DFT results

When LaNi₂SiZn (I4mm) is calculated with GGA-PBEsol, the density of states within about 0.2 eV of the Fermi level is 0.845 states/eV per atom.

When Ag₃AuIn₂ (P6̄m2) ((0001) in-plane biaxial strain of +2.4%) is calculated with PBEsol+D3(BJ), the density of states within about 0.2 eV of the Fermi level is 0.224 states/eV per atom.

We ran GGA-PBE on CHfSi (Fdd2) (external pressure of 1.5 GPa) and found that its density of states within about 0.2 eV of the Fermi level is 0.232 states/eV per atom.

We ran revPBE on fcc Nb and found that its density of states within about 0.2 eV of the Fermi level is 1.527 states/eV per atom and its mean Fermi velocity is 4.915 10⁵ m/s.

We ran r²SCAN on Co₂NiPtSi₄ (Pm) and found that its density of states within about 0.2 eV of the Fermi level is 0.220 states/eV per atom.

When B2 AlRu (Pm3̄m) is calculated with GGA-PBE, the density of states within about 0.2 eV of the Fermi level is 0.822 states/eV per atom, the mean Fermi velocity is 5.417 10⁵ m/s, the shear modulus (Hill average) is 105.8 GPa, the Young's modulus (Hill average) is 269.6 GPa, the elastic constant C11 is 311.4 GPa and the elastic constant C12 is 143.3 GPa. As measured, it has a shear modulus of 106 GPa (polycrystal, experimental column of Table 8) and a Young's modulus of 267 GPa.

When fluorite-type CoSi₂ (external pressure of 3 GPa) is calculated with GGA-PBEsol, the density of states within about 0.2 eV of the Fermi level is 0.333 states/eV per atom and the mean Fermi velocity is 7.636 10⁵ m/s.

When LiMg (P-6m2) (-1.5% biaxial strain in the (10-10) plane) is calculated with GGA-PBEsol, the density of states within about 0.2 eV of the Fermi level is 0.475 states/eV per atom, the mean Fermi velocity is 8.148 10⁵ m/s, the energy relative to the unstrained cell is 1.511 meV/atom and the mean in-plane stress, positive in tension is -0.707 GPa.